Simulation summary

formula, symmetry, case, functional, remark, vacuum work function [eV], expt.
CoPtGeSi (100) surface, "P2_1, #4", 14.4 Å thick film, optB86b-vdW, -, 4.9, -
Ir, -, "(111) film, about 11 Å thick, with Ru for the outermost Ir", vdW-DF, -, 4.9, -
Hf4CN (010) surface, "Cmmm, #65", 3.8 Å thick film, PBE, -, 3.7, -
C, "R-3m, #166", "freestanding sheet, thickness 1 layer", HSE06, doubtful, 4.3, "C (graphene): work function = 4.5 eV (monolayer, undoped)"
TaRu2Al (110) surface, "P4/mmm, #123", 6.6 Å thick film, LDA, -, 5.0, -
MoOs, P-6m2, "(11-20) surface, 5.5 Å film", PBEsol, -, 4.5, -
Mg3Au (0001) surface, "P6_3/mmc, #194", 12.8 Å thick film, PBE, -, 3.3, -
stage-1 LiC6 (10-10) surface, -, 11.2 Å thick film, PBEsol, -, 5.5, -
MgAg2 (001) surface, "Immm, #71", 13.3 Å thick film, LDA, -, 4.6, -
CuSnO2, "P4mm, #99", "freestanding sheet, 2 layers thick", PBE+D3(BJ), doubtful, 5.2, -
LaSbTe (001) surface, "P4/nmm, #129", 9.4 Å thick film, PBEsol, doubtful, 5.2, -
1T-NbSe2, P-3m1, "sheet, 1 layer", LDA, -, 5.2, NbSe2 (P63/mmc): work function = 5.9 eV
Au3Zn, Pm-3m, "(111) surface, 11.6 Å film", PBEsol, -, 5.1, -
Pt3Se4Te2, "P3m1, #156", "freestanding sheet, thickness 1 layer", PBE+D3(BJ), doubtful, 4.7, -
AgO, P42/mmc, "(101) surface, 5.6 Å film", PBEsol, -, 5.7, -
MgTiAgTl (110) surface, "F-43m, #216", 4.8 Å thick film, PBE, -, 4.0, -
Ag, -, "(0001) film, about 7 Å thick", LDA, -, 4.9, -
TiWTaC3 (11-20) surface, "P3m1, #156", 9.2 Å thick film, r2SCAN, -, 4.0, -
HfZrSe2Te2, "P2/m, #10", "freestanding sheet, thickness 1 layer", rev-vdW-DF2, -, 5.1, -
Nb4CN2 (100) surface, "I4/mmm, #139", 11.1 Å thick film, r2SCAN, -, 3.3, -
PdAg3, -, "(100) film, about 10 Å thick, with Cd for the outermost Pd", PBE, -, 4.2, -
CoNiSnSi (110) surface, "P4mm, #99", 9.1 Å thick film, PBE, -, 4.4, -
WReSe4, "Cm, #8", "freestanding sheet, 3 layers thick", optB88-vdW, -, 4.4, -
Nb, -, "film, in (111) orientation,, about 8 Å thick, with silver in place of the outermost niobium", r2SCAN, -, 4.1, -